Q: What does vdW-DF give for Co1 Cu1 in P-6m2 (-0.8% (10-10) biaxial strain)?
A: The average DOS within approximately ±0.2 eV of the Fermi level is 1.002 states/eV per atom, the Fermi velocity averaged over the Fermi surface is 3.204 10⁵ m/s, the degree of spin polarisation around EF is -66.91 % and the maximum atom-resolved spin moment is 1.573 μB.

Q: What does PBEsol give for Ca1 Li2 in Fd-3m?
A: The average DOS within approximately ±0.2 eV of the Fermi level is 0.822 states/eV per atom.

Q: What does PBEsol+SOC give for V3BiSb in R-3m (+1% biaxial strain in the (0001) plane)?
A: The average DOS within approximately ±0.2 eV of the Fermi level is 1.093 states/eV per atom.

Q: What does PBE give for a sheet of TiSnSe4 (-0.75% biaxial strain in its plane)?
A: The average DOS within approximately ±0.2 eV of the Fermi level is 0.197 states/eV per atom.

Task: estimate the revTPSS result for C1 Ge3 Si2 in Imm2 (at a pressure of 15 GPa).
Answer: average DOS within approximately ±0.2 eV of the Fermi level 0.125 states/eV per atom

Task: estimate the PBEsol result for Pb1 Sr1 in Cmcm (+2% [100] uniaxial strain, lateral dimensions fixed).
Answer: average DOS within approximately ±0.2 eV of the Fermi level 0.436 states/eV per atom, Fermi velocity averaged over the Fermi surface 4.397 10⁵ m/s, total energy per atom referenced to zero strain 2.329 meV atom⁻¹ and σ (uniaxial, tension positive) 1.121 GPa

Q: What does PBEsol give for Cu1 Mg1 in Pm-3m?
A: The average DOS within approximately ±0.2 eV of the Fermi level is 0.296 states/eV per atom and the Fermi velocity averaged over the Fermi surface is 11.62 10⁵ m/s.

Q: What does LDA give for Cu1 Mn2 Ni1 Sb2 in R3m?
A: The average DOS within approximately ±0.2 eV of the Fermi level is 0.475 states/eV per atom, the degree of spin polarisation around EF is -15.43 % and the maximum atom-resolved spin moment is 3.653 μB.

Task: estimate the PBE result for V2SeS in Pmmn.
Answer: average DOS within approximately ±0.2 eV of the Fermi level 0.852 states/eV per atom

Q: What does r2SCAN+rVV10 give for MnP-type platinum monogermanide (under uniaxial strain of +1% in the [010] direction)?
A: The average DOS within approximately ±0.2 eV of the Fermi level is 0.252 states/eV per atom.

Task: estimate the rSCAN result for CoAl in R-3m.
Answer: average DOS within approximately ±0.2 eV of the Fermi level 0.782 states/eV per atom, Fermi velocity averaged over the Fermi surface 3.274 10⁵ m/s, degree of spin polarisation around EF -63.77 % and maximum atom-resolved spin moment 1.109 μB

Q: What does rSCAN give for Ba2LaIrO6 in R-3 (-1.2% biaxial strain in the (0001) plane)?
A: The average DOS within approximately ±0.2 eV of the Fermi level is 0.356 states/eV per atom, the degree of spin polarisation around EF is -100 % and the maximum atom-resolved spin moment is 1.199 μB.

Q: What does PBEsol give for breithauptite (nickel antimonide)?
A: The average DOS within approximately ±0.2 eV of the Fermi level is 0.504 states/eV per atom, the Fermi velocity averaged over the Fermi surface is 6.154 10⁵ m/s and the temperature of fusion (T_fus) is 1337 K.
When it is measured, the melting point is 1423 K (congruent melting).

Task: estimate the PBE result for ReSeTe in P-6m2.
Answer: average DOS within approximately ±0.2 eV of the Fermi level 0.849 states/eV per atom, degree of spin polarisation around EF 16.27 % and maximum atom-resolved spin moment 0.567 μB

Q: What does r2SCAN give for Hf3 N5 Zr2 in R-3m (at a pressure of 4 GPa)?
A: The average DOS within approximately ±0.2 eV of the Fermi level is 0.314 states/eV per atom.

Task: estimate the PBEsol result for Ag3 Sb1 in Pmm2.
Answer: average DOS within approximately ±0.2 eV of the Fermi level 0.282 states/eV per atom and Fermi velocity averaged over the Fermi surface 9.552 10⁵ m/s